First-principles data

DFT-r2SCAN run on Fe6Be27B4 in R-3m finished: ΔHf = -0.10 eV/atom
DFT-r2SCAN run on BCPa in No. 63 finished: ΔHf = -0.72 eV/atom
r2SCAN+rVV10 run on GeBN2Cl in Pca21 finished: ΔHf = -0.87 eV/atom
DFT-r2SCAN run on AcS2 in No. 12 finished: ΔHf = -2.10 eV/atom
DFT-r2SCAN run on IORb3 in No. 221 finished: ΔHf = -1.36 eV/atom
DFT-HSE06 run on Cu4VO4 in Immm finished: ΔHf = -1.13 eV/atom
r2SCAN+U+rVV10 run on manganese bromide in No. 147 finished: ΔHf = -1.24 eV/atom; vs experiment: MnBr2 (trigonal, P-3m1): formation enthalpy -379 kJ/mol (298 K)
DFT-r2SCAN run on BeGeSb4Tl2 in No. 82 finished: ΔHf = 0.06 eV/atom
r2SCAN+rVV10 run on AuLaS in No. 12 finished: ΔHf = -1.54 eV/atom
r2SCAN+rVV10 run on MoN4Si2 in No. 160 finished: ΔHf = -1.16 eV/atom
r2SCAN+rVV10 run on Ag2BiGeO5 in No. 147 finished: ΔHf = -0.95 eV/atom
DFT-HSE06 run on Si17As12 in F-43m finished: ΔHf = 0.12 eV/atom
DFT-r2SCAN run on Ga2Mg2O5 in No. 12 finished: ΔHf = -2.51 eV/atom
DFT-r2SCAN run on CrCuFePtW4 in No. 129 finished: ΔHf = -0.02 eV/atom
HSE06+D3 run on Bi4Te5 in No. 160 finished: ΔHf = -0.23 eV/atom; vs experiment: Bi4Te5 (P-3m1): formation enthalpy -149.2 kJ/mol (powder, 298 K, EMF of concentration cells)
DFT-r2SCAN run on As2LaRu2 in No. 139 finished: ΔHf = -0.86 eV/atom
DFT-r2SCAN run on Al2B2Mn3Ru3Y2 in No. 8 finished: ΔHf = -0.42 eV/atom
DFT-r2SCAN run on AsFeOSr in No. 11 finished: ΔHf = -1.48 eV/atom
r2SCAN+U run on Lu2NiO4 in No. 66 finished: ΔHf = -2.84 eV/atom
DFT-r2SCAN run on Nb3NiSi2 in Pnma finished: ΔHf = -0.71 eV/atom
DFT-r2SCAN run on La6NV in No. 2 finished: ΔHf = -0.28 eV/atom
r2SCAN+rVV10 run on RuSe6Sn2 in No. 12 finished: ΔHf = -0.30 eV/atom
DFT-r2SCAN run on MnAu2Sn3 in P3m1 finished: ΔHf = -0.12 eV/atom
r2SCAN+rVV10 run on Tm2GeTe4 in P2 finished: ΔHf = -1.15 eV/atom